How well do first-principles methods describe La2Fe2S5 (Cmc21)?

Density. Calculations give 4.9 g/cm³ with DFT-r2SCAN. Experiment gives 4.84 g/cm³ (orthorhombic, X-ray density, X-ray diffraction) and 4.76 g/cm³ (directly measured density).

Néel temperature. Calculations give 210 K with DFT-r2SCAN. In the lab it is 88 K (neutron diffraction).

Volume. Calculations give 20.68 Å³/atom with DFT-r2SCAN. In the lab it is 20.85 Å³/atom (diffraction).